At the LDA level, InVTiC (P63mc, hexagonal) shows an electronic DOS in a window of about ±0.2 eV centered on the Fermi energy of 0.598 states/eV per atom.
At the PBEsol level, BaAlCuS3 (Cmcm) shows an average volume per atom of 19 A^3/atom.
According to HSE06, CoYGe (P63/mmc, hexagonal) (lattice parameters set to UCoGe values) has a magnetic moment per atom of 0.2 μB/atom.
According to r2SCAN, rhombohedral LaAlO3 (R-3c) (+1.5% shear strain between [0001] and [11-20]) has a calculated lowest direct bandgap of 4.296 eV. Experiment gives unstrained LaAlO3 (R-3c) a band gap of 5.6 eV (single crystal, optical measurement).
According to HSE06+BSE, disilicon dinitride oxide (Cmc21, orthorhombic) has a refractive index at λ = 589 nm from the Bethe–Salpeter equation of 1.881. Measurements on it find a refractive index of 1.855 (at 589 nm, middle principal value).
According to r2SCAN, ZrSnSi2O8 (I-4) (+3% biaxial strain in the (001) plane, other dimensions held) has a median optical transition energy E_med of 9.309 eV, a ΔE vs. the undeformed cell of 31.21 meV per atom and a half-trace of the in-plane stress tensor (compression negative) of 16.41 GPa.
At the PBEsol level, In2Sc3YN6 (Amm2, orthorhombic) (biaxially strained by -3.6% in the (001) plane, cell otherwise fixed) shows a ΔE vs. the undeformed cell of 50.57 meV per atom and a half-trace of the in-plane stress tensor (compression negative) of -20.03 GPa.
At the HSE06 level, Ga4Cu2S6IBr (P1, triclinic) shows a d_max from Ga to its first coordination shell of 2.522 angstrom.
According to WC, AlCr4 (I4/m, tetragonal) has an electronic DOS in a window of about ±0.2 eV centered on the Fermi energy of 0.647 states/eV per atom.
According to HSE06, Pt2NbMg (P4/mmm, tetragonal) (remark: doubtful) has an average band velocity magnitude at E_F of 9.356 10⁵ m/s.
At the PET-OMat-S+D3(BJ) (machine-learned potential) level, wurtzite-stannite CZTS (external pressure of 12 GPa) shows an average volume per atom of 17 A^3/atom. As measured, Cu2ZnSnS4 (I-4) at ambient pressure has a volume of 20.02 Å³/atom (293 K, diffraction).
According to LDA, CaPbTl2Se2Cl2 (R3m) has a directional harmonic mean hole mass ⟨1/m_h*⟩⁻¹ of 0.409 m₀.
At the MACE-MPA-0 (machine-learned potential) level, SbGaO2Se (P4mm, tetragonal) (remark: without LO-TO splitting) shows a highest optical phonon frequency at Γ of 434 cm^-1.
At the PET-OMat-S (machine-learned potential) level, Cu2LiMg3 (P4/mmm, tetragonal) shows an elastic stiffness constant C44 of 45.93 GPa, a Poisson's ratio (Hill) of 0.239, a longitudinal wave speed c_L in a polycrystal of 4.817 km/s, an aggregate shear-wave velocity V_S of 2.819 km/s and a Debye temperature (elastic) of 363.2 K.
At the vdW-DF-C09 level, Pt3Pd3Ta2Mg4 (P4/mmm, tetragonal) shows a formation energy per atom of -0.7 eV atom⁻¹.
At the PBEsol level, AlGaIr4Mn2 (P4/mmm, tetragonal) shows a longitudinal wave speed c_L in a polycrystal of 5.108 km/s, an aggregate shear-wave velocity V_S of 2.622 km/s and a Debye temperature (elastic) of 367.2 K.
According to SevenNet-l3i5 (machine-learned potential), CeZnMg (P63/mmc) has a minimum optical phonon frequency ω_min at the Γ point (imaginary modes negative) of 71.05 cm^-1.
According to MACE-MPA-0 (machine-learned potential), CdK2GeO4 (I-4, tetragonal) has a modulus of rigidity (Hill average) of 15.17 GPa, a polycrystalline Young's modulus (Hill) of 41.09 GPa, an elastic stiffness constant C11 of 98.62 GPa, an elastic stiffness constant C12 of 28.08 GPa, an elastic stiffness constant C13 of 42.97 GPa and an elastic stiffness constant C33 of 42.09 GPa.
At the BEEF-vdW level, BiLa3Se2 (P-3m1, trigonal) (biaxial ε_∥ = +1.5%, (0001) plane) shows an average volume per atom of 32 A^3/atom.
At the r2SCAN level, anti-CdCl2-type caesium oxide shows a formation energy per atom of -1.1 eV atom⁻¹. Experimentally, it has a formation enthalpy of -346 kJ/mol, or -1.2 eV/atom (anti-CdCl2 type).
According to r2SCAN, W2NiLa2Sr2O12 (R-3m, rhombohedral) (external pressure of 10 GPa) has a ΔV/V_0 of -6.180 %.
At the HISS level, Co2WNb3Ge3 (Amm2, orthorhombic) shows an electronic DOS in a window of about ±0.2 eV centered on the Fermi energy of 0.248 states/eV per atom, a spin polarisation in the vicinity of the Fermi level of -3.54 % and a largest local magnetic moment (spin contribution) of 1.671 μB.
According to r2SCAN, NiAs-type CrS (P63/mmc) (on the lattice of TiS) has an elastic stiffness constant C12 of -1.80 GPa, an elastic stiffness constant C13 of -26.92 GPa, an elastic stiffness constant C33 of 98.03 GPa, an elastic stiffness constant C44 of 45.12 GPa, a largest local magnetic moment (spin contribution) of 3.364 μB and a longitudinal wave speed c_L in a polycrystal of 4.476 km/s. When unstrained CrS (C2/c) is measured, the ordered moment is 3.4 μB (for Cr, 77 K).
According to r2SCAN, InSnO4 (I-4m2, tetragonal) (biaxially strained by -3.6% in the (110) plane, cell otherwise fixed) has a mean nearest-neighbour (NN) spacing of 2.028 angstrom, a minimum first-shell distance around In of 2.056 angstrom and a d_max from In to its first coordination shell of 2.207 angstrom.
According to HSE06, BaCuGa3 (I4mm) has an electronic DOS in a window of about ±0.2 eV centered on the Fermi energy of 0.314 states/eV per atom.
According to HSE06+D3(BJ), C18H12N2S2 (P-1) has an average volume per atom of 10 A^3/atom.
According to PBEsol, rock-salt indium phosphide (Fm-3m, cubic) (external pressure of 1 GPa) has an electronic DOS in a window of about ±0.2 eV centered on the Fermi energy of 0.523 states/eV per atom, an average band velocity magnitude at E_F of 7.578 10⁵ m/s, a modulus of rigidity (Hill average) of 39.93 GPa, a polycrystalline Young's modulus (Hill) of 104.4 GPa, an elastic stiffness constant C11 of 180.6 GPa and an elastic stiffness constant C12 of 44.72 GPa. In experiments on InP (F-43m) at ambient pressure, the shear modulus is 34 GPa and the Young's modulus is 86 GPa.
At the EAM (force field) level, Ni4Fe3Co (P4/mmm, tetragonal) shows a bulk elastic modulus of 149 GPa.
At the PBEsol level, Pd2Ni3GeSi3 (Amm2) (+1.2% shear strain between [010] and [100]) shows a calculated energy gap of 0.0 eV.
According to BEEF-vdW, CuRu3Y2 (R-3m, rhombohedral) has an average volume per atom of 18 A^3/atom.
According to HSE06, a sheet of MgCl2 (+0.5% biaxial strain in its plane) (remark: without LO-TO splitting) has a highest optical phonon frequency at Γ of 393 cm^-1.
At the HSE06 level, LuCa2SbO6 (C2/m, monoclinic) shows a calculated lowest direct bandgap of 5.598 eV and a median optical transition energy E_med of 10.79 eV.